DFT results

| compound | symmetry | case | functional | remark | result | experiment |
|---|---|---|---|---|---|---|
| KCa$_2$Y$_2$Mg$_2$Co$_6$Si$_6$ | I4/mmm | - | r2SCAN+rVV10 | - | calculated band gap 0.00 eV | - |
| (10$\bar{1}$4)-oriented Gd$_2$VO$_2$Se$_2$ surface | R$\bar{3}$m | - | r2SCAN meta-GGA | - | ionization potential (IP) 3.87 eV | - |
| (111)-oriented Ge$_{12}$Si$_5$ surface | Fd$\bar{3}$m | slab: large | the study of adsorption in HSE06 (starting from r2SCAN's structures) | - | hydrogen adsorption energy calculated with the HSE06 hybrid functional -0.31 eV | - |
| Ca$_3$Hf$_2$O$_7$ | Cmc2$_1$ | interstitial H atom | the study of a defect in HSE06 (with r2SCAN's lattice and size correction) | - | depth of the hydrogen interstitial donor level below the conduction band edge, from HSE06 2.08 eV; HSE06 defect acceptor level above the VBM 4.10 eV; deepest defect level from the nearest band edge (HSE06) 2.08 eV; HSE06 defect formation energy of interstitial hydrogen in the +1 charge state (Fermi level at the VBM, H$_2$ gas reservoir) -2.20 eV | - |
| AcInN$_2$ | Pna2$_1$ | - | HSE06 hybrid DFT | - | calculated band gap 1.68 eV | - |
| PdZrTe | P4/nmm | (001) surface, slab: large | r2SCAN meta-GGA | - | CO adsorption energy using the regularized-restored SCAN (r²SCAN) functional -0.75 eV | - |
| CaPt4P6 | R-3 | - | HSE06 hybrid DFT | - | calculated band gap 1.09 eV | - |
| RbGdIn$_7$Ga$_3$Te$_{12}$ | C2 | - | r2SCAN+rVV10 | - | enthalpy of formation -0.53 eV/atom | - |
| (110)-oriented MgCd$_2$BeS$_4$ surface | I$\bar{4}$ | - | r2SCAN meta-GGA | - | surface formation energy 0.55 J m⁻² | - |
| (100)-oriented Sc$_6$Rh$_8$Pb$_3$ surface | P4/mmm | - | PET-MAD | - | machine learning force field (MLFF) energy of nondissociative H$_2$O adsorption at MLFF-relaxed geometries -0.98 eV | - |
| CuMg$_3$AlTe$_5$ | C222 | - | r2SCAN+rVV10 | - | rigidity modulus 17 GPa; E 45 GPa | - |
| (001)-oriented PdAu$_2$O$_4$ surface | Fddd | - | r2SCAN meta-GGA | - | surface formation energy 0.70 J m⁻² | - |
| GeAs | C2/m | - | r2SCAN meta-GGA | - | volume per atom 27.0 A^3/atom | - |
| Ir$_2$Ga$_2$Sn | P$\bar{4}$c2 | - | r2SCAN meta-GGA | with spin-orbit coupling | formation energy ΔE$_{cp}$ relative to the most competing phases 53 meV per atom | - |
| LaYPbBi | Cmcm | - | r2SCAN meta-GGA | - | rigidity modulus 26 GPa; E 67 GPa | - |
| CsRbSi2 | C2/c | - | r2SCAN+rVV10 | - | volume per atom 36.2 A^3/atom | - |
| Cr$_2$TiO$_8$ | C2/m | - | HSE06 hybrid DFT | - | calculated band gap 2.74 eV | - |
| hexagonal ReB$_2$ | - | - | r2SCAN meta-GGA | - | volume per atom 9.1 A^3/atom | volume = 9.08 Å³/atom (diffraction) |
| BeWO$_4$ | I$\bar{4}$ | - | HSE06 hybrid DFT | - | calculated direct band gap 6.50 eV; calculated E$_{gap}$ with SO coupling 6.42 eV | - |
| Hf$_2$HSe | P4/nmm | - | r2SCAN+rVV10 | - | volume per atom 16.6 A^3/atom | - |
| (110)-oriented LiAg$_2$VO$_4$ surface | I$\bar{4}$2m | - | r2SCAN meta-GGA | - | ionization potential (IP) 6.58 eV | - |
| CuAlGeSiP$_4$ | Pc | - | r2SCAN meta-GGA | - | bulk modulus B 96 GPa | - |
| Na$_4$CuSc$_2$In$_3$ZrS$_{12}$ | C2/m | - | r2SCAN+rVV10 | - | enthalpy of formation -1.42 eV/atom | - |
| (CO2)2(SO3) | P21 | - | DD-r2SCANH | - | calculated band gap 9.67 eV | - |
| zircon-type HfSiO$_4$ | - | element: Hf | r2SCAN meta-GGA | - | average screening contribution to the Hf 4f7/2 shift 2.15 eV | - |
| Ta$_3$Si$_4$N$_9$ | P$\bar{6}$m2 | - | r2SCAN meta-GGA | - | calculated density 7.53 g cm⁻³; formation energy ΔE$_{cp}$ relative to the most competing phases 90 meV per atom; cohesive energy per atom 6.56 eV/atom; electronic density of states at the Fermi level N(E$_F$) 0.13 per eV per atom | - |
| V$_{12}$Al$_3$C$_8$ | P6$_3$/mcm | neutral C-site vacancy | r2SCAN meta-GGA | - | change in total cell magnetization due to one vacancy 0.00 Bohr magnetons | - |
| ZnCs2GeS4 | #5 | - | the study of doping limits (r2SCAN, against HSE06's band edges) | - | p-type doping limit above the VBM 0.57 eV; n-type dopability limit below the conduction-band minimum (CBM) 0.97 eV | - |
| Li6Ag4Cd2In7AsS20 | I-4 | - | r2SCAN+rVV10 | - | calculated density 4.01 g cm⁻³; cohesive energy per atom 3.51 eV/atom | - |
| (110)-oriented inverse spinel NiAl$_2$O$_4$ surface | P4$_1$22 | - | r2SCAN+U | - | ionization potential (IP) 5.88 eV | - |
| OsTeS | P213 | - | r2SCAN meta-GGA | - | ε$_{elec}$ from r2SCAN 15.25 | - |
| TiFeOs$_2$Al$_2$ | P$\bar{3}$m1 | - | r2SCAN meta-GGA | - | root mean square Fermi velocity 2.17 10⁵ m/s; Drude plasma frequency for E ∥ a 1.81 eV; b-axis plasma frequency 1.81 eV; c-axis plasma frequency 1.78 eV | - |